Computed values

HSE06+D3 gives C13H16Ru (P212121) (at 4 GPa) a calculated lowest direct band-gap energy E_dir of 4.236 eV. SevenNet-0 (machine-learned potential) predicts that Cd2Zn3Se5 (I-4m2) (+3.6% biaxial strain in the (001) plane) has an atomic volume of 26.6 A^3/atom. MACE-MPA-0 (machine-learned potential) gives Zr4LiC2Bi (P-6m2) a C44 of 33.58 GPa, a polycrystalline Poisson's ratio ν (Hill average) of 0.264, an isotropic aggregate V_P of 4.163 km/s, a v_t (polycrystal) of 2.357 km/s and an elastic-constant Debye temperature T_D of 294.9 K. MS-B86bl predicts that CdZr2Mo (P4/mmm) has a calculated band gap E_g of 0.00 eV. MACE-MPA-0 (machine-learned potential) predicts that LaPd6As (lanthanum palladium arsenide) (P4/mmm) has a G_VRH of 30.45 GPa, a Hill-averaged Young's modulus of 84.80 GPa, a C11 of 162.5 GPa, a C12 of 108.5 GPa, a C13 of 118.9 GPa and a C33 of 166.6 GPa. v2-sregTM predicts that Ca2ZnO3 (calcium zinc oxide) (P-3m1) has a hole eff. mass (directional harmonic avg.) of 0.913 m₀. r2SCAN predicts that Sr2InBi5 intermetallic (Cmmm) (+6.75% shear strain between [100] and [010]) has an average distance from each atom to its closest neighbor of 3.417 Å, a smallest first-neighbour distance of strontium of 3.418 Å and a d_max from Sr to its first coordination shell of 3.689 Å. r²SCAN+D3(BJ) predicts that InGa2Se4 (Pm) has a D_calc of 5.796 g/cm3, an average distance from each atom to its closest neighbor of 2.521 Å, a cell parameter a of 6.758 Å, a b-axis lattice constant of 3.778 Å, a cell length c of 12.93 Å and a conventional-cell β of 98.26 deg. HSE06 predicts that CaMn2NbO6 (calcium manganese niobium oxide) (P1) has a calculated band gap E_g of 3.01 eV. PET-OMat-S (machine-learned potential) gives Pb4GeS2Se3 (R-3m) a formation energy from the elements of -0.48 eV atom⁻¹. PBEsol predicts that LaFeO3 (lanthanum iron oxide) (Imma) (-1.6% biaxial strain in the (001) plane) has a N(E) within ~0.2 eV of E_F of 0.540 states/eV per atom, an electron spin polarization in an energy window around E_F of -64.51 % and a largest local spin magnetic moment μ_spin of 2.377 μ_B. In experiments on unstrained LaFeO3 (Pnma), the ordered moment is 4 μB (for Fe, 290 K, neutron powder diffraction). r2SCAN gives In2AlGa2P4As (Cm) (-1.2% uniaxial strain along [100]) a calculated lowest direct band-gap energy E_dir of 1.577 eV.